DFT results

With r2SCAN, we obtain for pyrite-type SnO<sub>2</sub> (100) (Pa-3) (terminated by O over Sn, from the bulk band edges) an ionisation energy of 8.29 eV. In the lab, SnO2 (rutile, P42/mnm) shows an ionisation energy of 8.5 eV.
With r2SCAN, we obtain for a (101) slab of europium aluminum phosphide (Eu<sub>3</sub>Al<sub>2</sub>P<sub>4</sub>) (C2/c) (terminated by Al over P) a local magnetic moment of the topmost Eu atoms of 6.85 Bohr magnetons.
With r2SCAN+rVV10, we obtain for yttrium carbide (Y<sub>3</sub>C) (Immm) an E<sub>exfol</sub> of 127.7 meV Å⁻², an exfoliation energy per atom of 582 meV/atom, a monolayer density of states at the Fermi level of 0.83 per eV per atom, a single-layer work function Φ of 3.01 eV and a monolayer total magnetic moment of 1.41 μB per formula unit.
With r2SCAN with HSE06 band edges, we obtain for Si on the vanadium site (Si<sub>V</sub>) in scheelite ScVO<sub>4</sub> a ZPL (e⁻ capture at q = 0) of 3.11 eV, a reorganization energy for electron capture by the q = 0 defect of 1.04 eV, a mean phonon energy of the q → q − 1 electron-capture transition with q = 0 of 61 meV, a lower bound on the electron–phonon coupling strength (Huang–Rhys S) for electron capture at defect charge 0 of 16.9, a classical ΔE<sub>b</sub> for nonradiative electron capture at charge 0 of 1.03 eV and a luminescence peak if a centre of charge 0 captures an electron radiatively of 2.07 eV.
With r2SCAN+rVV10 with HSE06 band edges, we obtain for O on N's site in C6H4Ag2N8 (Pna21) (site 4a at 0.15 0.28 0.47) a (+1/0) charge transition level above the VBM of 0.87 eV, a (+1/0) charge transition level below the CBM of 1.97 eV, a (0/−1) charge transition level above the VBM of 1.84 eV and a (0/−1) charge transition level below the CBM of 1.01 eV.
With r2SCAN, we obtain for a randomly substituted solid solution of Ga<sub>x</sub>Mo<sub>1−x</sub>As (x = 0.733) (F-43m) a formation enthalpy of -0.13 eV per atom.
With r2SCAN with HSE06 band edges, we obtain for Zr on the La site (Zr<sub>La</sub>) in La<sub>3</sub>CuO<sub>2</sub>S<sub>3</sub> (Pnma) (site 4c at 0.29 0.25 0.39, in the growth that favours it most) (remark: further charges may be stable) a defect formation enthalpy with the Fermi energy at midgap of 0.90 eV.
Calculations on migration of the Fe interstitial in α-quartz GeO<sub>2</sub> (q=+2, unpaired electrons: 4) with HSE06 yield a migration barrier along [0 0 1] of 0.10 eV.
Calculations on a neutral Co vacancy defect (Vac<sub>Co</sub>) in Cr-Co-Rh compound CrCoRh<sub>6</sub> (P4/mmm) (Co-rich) with r2SCAN yield an E<sub>f</sub> (unrelaxed) of 1.64 eV and a change in total magnetic moment of 4 Bohr magnetons.
With r2SCAN+rVV10 with HSE06 band edges, we obtain for a Bi vacancy defect (Vac<sub>Bi</sub>) in barium magnesium bismuth fluoride (BaMgBiF) (P4/nmm) (in the growth that favours it most) a defect formation energy of the +2 charge state for E<sub>F</sub> at the valence band edge of 0.26 eV, a defect formation energy of the +1 charge state for E<sub>F</sub> at the valence band edge of 0.33 eV, a defect formation energy of the 0 charge state for E<sub>F</sub> at the valence band edge of 1.46 eV, a defect formation energy of the -1 charge state for E<sub>F</sub> at the valence band edge of 3.01 eV and a defect formation energy of the -2 charge state for E<sub>F</sub> at the valence band edge of 5.02 eV.
With PBE0, we obtain for F on O's site next to a vacancy of Si in HfSiO4 (I41/amd) (remark: the host may rearrange around F_O–v_Si(0); F_O–v_Si can rearrange into a lower defect) a (0/−3) charge transition level above the VBM of 3.18 eV.
Calculations on a (100) slab of calcium palladium platinum germanide (CaPdPtGe<sub>2</sub>) (P4/nmm) (terminated by CaPdPtGe<sub>2</sub> over CaPdPtGe<sub>2</sub>) with r2SCAN yield a change in distance of the outermost Ca atoms from the slab midplane on relaxation of -0.23 Å, a change in distance of the outermost Pd atoms from the slab midplane on relaxation of -0.48 Å and a change in distance of the outermost Pt atoms from the slab midplane on relaxation of -0.04 Å.
Calculations on a randomly substituted solid solution of MgSi<sub>x</sub>Ge<sub>1−x</sub>P<sub>2</sub> (x = 0.125) (I-42d) with HSE06 yield a computed band gap with SOC of 2.09 eV and a computed band gap bowing parameter of 0.06 eV.
With DD-RSH-CAM, we obtain for a H vacancy defect (Vac<sub>H</sub>) in KBH<sub>4</sub> (P4<sub>2</sub>/nmc) a (+1/0) charge transition level above the VBM of 5.10 eV, a (+1/0) charge transition level below the CBM of 4.90 eV, a (0/−1) charge transition level above the VBM of 7.98 eV and a (0/−1) charge transition level below the CBM of 2.02 eV.
Calculations on a (101) slab of palladium zinc phosphide (Pd<sub>5</sub>ZnP) (P4/mmm) (terminated by Pd over Pd and Pd) with r2SCAN yield an electron work function of 4.50 eV.
With r2SCAN with HSE06 band edges, we obtain for a Mg antisite on the Zn site (Mg<sub>Zn</sub>) in magnesium zinc sulfide (Mg<sub>3</sub>ZnS<sub>4</sub>) (P-43m) (in the growth that favours it most) a defect formation enthalpy with the Fermi energy at midgap of -0.05 eV.
Calculations on the dilute limit of Al doping in WC-type MoN with r2SCAN (remark: it replaces Mo) yield an E<sub>sol</sub> at the solubility limit of 1.18 eV and a solute misfit volume of -2.7 Å³ per solute atom.
Calculations on a (01-12) slab of molybdenum boride (MoB<sub>3</sub>) (R-3m) (terminated by a half-occupied layer of B over MoB<sub>2</sub>) with r2SCAN yield an electron work function of 5.37 eV.
Calculations on S on the N site (S<sub>N</sub>) in Y<sub>2</sub>(CN<sub>2</sub>)<sub>3</sub> (R-3c) with HSE06 yield a (+1/−1) charge transition level above the VBM of 3.20 eV, a (+1/−1) charge transition level below the CBM of 2.03 eV, a (−1/−2) charge transition level above the VBM of 5.03 eV and a (−1/−2) charge transition level below the CBM of 0.19 eV.
With r2SCAN, we obtain for a (110) slab of copper indium gallium selenide (Cu<sub>2</sub>InGaSe<sub>4</sub>) (I-4) (terminated by CuInSe<sub>2</sub> over Se, from the bulk band edges) an EA of 4.74 eV.
Calculations on a random alloy of Gd1.833Y1.167GaO6 (Cmc21) with r2SCAN yield a formation enthalpy of -3.39 eV per atom.
Calculations on BaSr(O<sub>2</sub>)<sub>2</sub> (010) (C2/m) (terminated by BaSr(O2)2 over BaSr(O2)2) with r2SCAN yield a change in distance of the outermost Ba atoms from the slab midplane on relaxation of 0.03 Å and a change in distance of the outermost Sr atoms from the slab midplane on relaxation of -0.20 Å.
Calculations on Ca<sub>5</sub>Ge<sub>3</sub>O<sub>11</sub> (001) (P-1) (terminated by 2 O over Ca, a half-occupied layer of Ca and Ge, from the bulk band edges) with HSE06 yield an ionisation energy of 6.16 eV.
With r2SCAN, we obtain for a (100) slab of thorium germanide (Th<sub>2</sub>Ge) (I4/mcm) (terminated by Th over Ge) an electron work function of 2.70 eV.
Calculations on Al on the In site neighboring C on the O site (Al<sub>In</sub>–C<sub>O</sub>) in cubic In<sub>2</sub>O<sub>3</sub> with HSE06 (remark: Al_In–C_O(+6) may not be converged; shallow levels aren't counted) yield a highest stable charge state q<sub>max</sub> of 6 e.
With r2SCAN with HSE06 band edges, we obtain for Ge on B's site in CoBO3 (R-3c) a (+1/0) charge transition level above the VBM of 1.56 eV and a (+1/0) charge transition level below the CBM of 1.70 eV.
Calculations on Fe<sub>6</sub>Ge<sub>2</sub>B (11-20) (P-62m) (terminated by Fe over 2 Fe, Fe and Ge<sub>2</sub>B and, on the other side, terminated by 2 Fe over Ge<sub>2</sub>B) with r2SCAN yield a mean surface excess energy per unit area of 1.82 J/m2 and a mean tensile surface stress averaged over in-plane directions of 0.4 N/m.
With r2SCAN, we obtain for a (001) slab of silver zinc gallium oxide (AgZn<sub>2</sub>GaO<sub>4</sub>) (I-42m) (terminated by a half-occupied layer of Zn over 2 O, from the bulk band edges) an EA of 4.97 eV.
With HSE06, we obtain for Si on the Ga site neighboring Si on the Ga site (Si<sub>Ga</sub>–Si<sub>Ga</sub>) in monoclinic Ga<sub>2</sub>O<sub>3</sub> a complex binding energy for (Si<sub>Ga</sub>–Si<sub>Ga</sub>) (q = +2) formed from Si<sub>Ga</sub> (q = +1) + Si<sub>Ga</sub> (q = +1) (isolated defects minus complex) of -0.30 eV.
Calculations on monoclinic Gd<sub>2</sub>O<sub>3</sub> (100) (terminated by O over Gd, from the bulk band edges) with r2SCAN yield an ionisation energy of 5.32 eV.
With r2SCAN with HSE06 band edges, we obtain for Co on the Mo site (Co<sub>Mo</sub>) in yttrium molybdenum oxide (Y<sub>2</sub>Mo<sub>3</sub>O<sub>12</sub>) (Pba2) (site 4c at 0.2 0.51 0.09) (remark: further charges may be stable) a number of unpaired spins in charge state +1 of 2, a number of unpaired spins in charge state -1 of 4, a number of unpaired spins in charge state -2 of 5 and a number of unpaired spins in charge state -3 of 4.
With r2SCAN, we obtain for F on the O site neighboring Ti on the Hf site (F<sub>O</sub>–Ti<sub>Hf</sub>) in monoclinic HfO<sub>2</sub> (P2<sub>1</sub>/c) a complex binding energy for (F<sub>O</sub>–Ti<sub>Hf</sub>) (q = +1) formed from F<sub>O</sub> (q = +1) + Ti<sub>Hf</sub> (q = 0) (isolated defects minus complex) of 0.12 eV, a complex binding energy for (F<sub>O</sub>–Ti<sub>Hf</sub>) (q = 0) formed from F<sub>O</sub> (q = +1) + Ti<sub>Hf</sub> (q = -1) (isolated defects minus complex) of 0.54 eV and a complex binding energy for (F<sub>O</sub>–Ti<sub>Hf</sub>) (q = -1) formed from F<sub>O</sub> (q = +1) + Ti<sub>Hf</sub> (q = -2) (isolated defects minus complex) of 0.87 eV.